DFT results

Sm5CuBi3 (P-62m) was studied in r2SCAN meta-GGA, where its cell volume per atom equals 28.2 Å^3/atom. Within r2SCAN meta-GGA, BaIn2Se4 (P4/nbm) is found to have a cell volume per atom of 32.0 Å^3/atom. Mn3Cu3GeAs2 (Pmmn) was studied in r2SCAN meta-GGA, where its calculated density equals 7.20 g/cm³, its cohesive energy (E_coh) equals 3.66 eV atom⁻¹ and its density of states at the Fermi energy equals 0.21 per eV per atom. Within r²SCAN+rVV10, CsAu3TiS4 (P-43m) is found to have a formation energy of -0.63 eV atom⁻¹. Within r2SCAN meta-GGA, In4SbAs3 (I-42m) is found to have a theoretical band gap Eg of 0.00 eV. Within GGA-PBE, CaSiO3 (calcium metasilicate) (I4/mcm) is found to have a formation energy of -2.77 eV atom⁻¹. Experiment gives CaSiO3 (P-1) a formation enthalpy of -1635 kJ/mol (298 K, Kubaschewski's thermochemical tables). LaB4N5 (P21) was studied in HSE06 hybrid DFT, where its theoretical Eg (direct) equals 3.54 eV. Within r2SCAN meta-GGA, Gd6MgCoCu (Immm) is found to have a largest site-resolved magnetic moment of 7.32 Bohr magnetons, a magnetisation μ0M of 2.20 T and an absolute spin polarisation at the Fermi level of 8 %. Within r2SCAN meta-GGA, Ca3Cu4Si (Cmcm) is found to have a formation energy of -0.22 eV atom⁻¹. Mn2SeS (R-3m) was studied in HSE06 hybrid DFT, where its largest site-resolved magnetic moment equals 4.44 Bohr magnetons, its magnetisation μ0M equals 0.00 T and its energetic preference for ferromagnetism over the lowest-lying alternative ordering equals -67 meV per magnetic atom. Within r2SCAN meta-GGA, AgAlTe2 (silver aluminum telluride) (P-4m2) is found to have a formation energy of -0.41 eV atom⁻¹. Within r²SCAN+U+rVV10, Cs3FeCl5 (I4/mcm) is found to have a formation energy of -1.96 eV atom⁻¹.